C20H22O6 (C2): calculated and measured properties

### Volume
| source | value | notes |
|---|---|---|
| r2SCAN+rVV10 | 8.35 Å³/atom | calculated |
| experiment | 8.90 Å³/atom | 293 K, diffraction |